compound & space group & case & observed & functional & remark & result \\
\hline
SiO2 & P6222 & +3% biaxial strain in the (10-10) plane, other dimensions held & unstrained SiO2 (P42/mnm): highest zone-centre phonon = 966.2 cm⁻¹ (Raman) & PBEsol & without LO-TO splitting & highest zone-center phonon 1120 cm-1 \\
trigonal CuPt2Co5 & No. 156 & +1.5% (0001) biaxial strain, out-of-plane dimension fixed & - & EAM (force field) & - & energy relative to the unstrained cell 6.888 meV/atom; mean in-plane stress, positive in tension 5.954 GPa \\
NbTi2Si2Ge & P2/m & +1.5% biaxial strain in the (001) plane & - & r2SCAN & - & density of states within about 0.2 eV of the Fermi level 0.457 states/eV per atom; energy relative to the unstrained cell 4.275 meV/atom; mean in-plane stress, positive in tension 3.108 GPa \\
trigonal ordered Cd0.5Zn0.5S0.5Se0.5 & No. 156 & - & - & LDA & - & lowest optical phonon at the zone centre (negative if imaginary) 45.28 cm⁻¹ \\
FePtNi2 & Pmmm & +0.8% biaxial strain in the (001) plane & - & WC & - & magnetic moment 1.08 μB/atom \\
hexagonal Ni3Co & No. 194 & - & Ni3Co (alloy, Fm-3m): saturation moment per atom = 0.9625 μB (magnetic induction) & r2SCAN & - & magnetic moment 1.02 μB/atom \\
Mg2BiSb3O12 & Cmm2 & - & - & r2SCAN & - & elastic Debye temperature 563.9 K \\
orthorhombic As2SiO5 & No. 36 & - & - & PBE0@PBE & - & theoretical smallest direct gap 5.497 eV \\
monoclinic ZnMnCd2Te4 & No. 8 & under uniaxial strain of +3% in the [100] direction & - & SevenNet-0+D3(BJ) (machine-learned potential) & - & volume 32.0 Å³/atom \\
orthorhombic Mn2VMg2O8 & No. 31 & - & - & PBE+U & - & largest spin moment on one atom 3.140 μB \\
K3PS4 & I-42m & - & - & PET-MAD-S 1.6+D3(BJ) (machine-learned potential) & - & lowest optical phonon at the zone centre (negative if imaginary) -37.58 cm⁻¹ \\
MoAg & Cmmm & - & - & LDA & doubtful: it includes the strain energy of another functional's geometry & formation energy 0.44 eV/atom \\
tetragonal LiInO & No. 123 & - & - & PBEsol & - & density 5.758 g/cm³; mean distance to the nearest neighbour 2.150 Å; lattice constant a 2.984 Å; lattice constant c 4.462 Å; mean distance from the Li site to its 4 nearest neighbours 2.110 Å \\
Cd2SSe & P3m1 & -1% biaxial strain in the (0001) plane & - & PBEsol & - & lattice constant a 4.173 Å; lattice constant c 20.85 Å; density 5.322 g/cm³; mean distance to the nearest neighbour 2.560 Å; shortest distance from Cd to its first shell of neighbours 2.519 Å; longest distance from Cd to its first shell of neighbours 2.633 Å \\
rhombohedral ordered Sc1.5Ga0.5YN3 & No. 146 & - & - & r2SCAN & without LO-TO splitting & highest zone-center phonon 655 cm-1 \\
monoclinic VAl2Fe3O8 & No. 12 & - & - & r2SCAN & - & largest spin moment on one atom 3.840 μB \\
tetragonal TlCsF2 & No. 123 & - & - & PET-MAD-S 1.6 (machine-learned potential) & - & volume 24.5 Å³/atom \\
hexagonal HfSiC2 & No. 186 & - & - & r2SCAN & - & electron effective mass 0.36 m_e \\
In4Te2SeS & P3m1 & P3m1 order with 0% unlike pairs & - & PBE+D3(BJ) & - & lattice constant a 4.155 Å; lattice constant c 16.71 Å; density 5.487 g/cm³; mean distance to the nearest neighbour 2.726 Å \\
trigonal Sn2GeTe3 & No. 164 & - & - & MACE-MPA-0 (machine-learned potential) & - & volume 30.7 Å³/atom \\
monoclinic SnZnO2 & No. 11 & - & - & PBEsol & - & lattice constant a 4.800 Å; lattice constant b 3.412 Å; lattice constant c 7.372 Å; density 6.037 g/cm³; mean distance to the nearest neighbour 2.043 Å; β of the conventional cell 100.1 ° \\
2H-NbS2 & - & under 0.5 GPa & - & rev-vdW-DF2 & - & density of states within about 0.2 eV of the Fermi level 0.885 states/eV per atom \\
cubic antiperovskite Ca3GeO & Pm-3m & - & volume = 21.14 Å³/atom (diffraction) & PET-MAD-S 1.6 (machine-learned potential) & - & volume 20.8 Å³/atom \\
rhombohedral AuPd & No. 166 & under biaxial strain of +1% in the (0001) plane & - & PBEsol & doubtful & density of states within about 0.2 eV of the Fermi level 0.668 states/eV per atom \\